B3PW91 gives AlN [P-6m2] a calculated energy gap of 3.27 eV. When AlN (adamantine, P63mc) is measured, the band gap is 6.2 eV (300 K).

GGA-PBE gives Sn2NiCu3Ag2 [Amm2] (-1% biaxial strain in the (001) plane) a calculated energy gap of 0.00 eV.

GW (G0W0 from PBE) predicts that diamond cubic Si [Fd-3m] has a calculated energy gap of 1.07 eV. Measurements on it find a band gap of 1.11 eV (diamond, 298 K).

r²SCAN predicts that VZr2HfN4 [Pmm2] (no spin) has a calculated energy gap of 0.00 eV.

HSEsol gives MoIn6O12 [R-3] a calculated energy gap of 3.64 eV.

PBEsol+D3 predicts that B4 MgO has a calculated energy gap of 3.20 eV. In the lab, MgO (Fm-3m) shows a band gap of 7.8 eV.

GGA-PBE gives rock-salt RbCl [Fm-3m] (at 0.5 GPa) a calculated energy gap of 4.95 eV. Experimentally, RbCl (rock salt, Fm-3m) at ambient pressure has a band gap of 8.5 eV (mostly low-temperature values).

HSE06@PBE gives ordered HfS1.2Se0.8 [P3m1] a calculated energy gap of 0.92 eV. Experimentally, HfS1.2Se0.8 (alloy, CdI2-type layered hexagonal, P-3m1) has a band gap of 1.66 eV (300 K, optical absorption).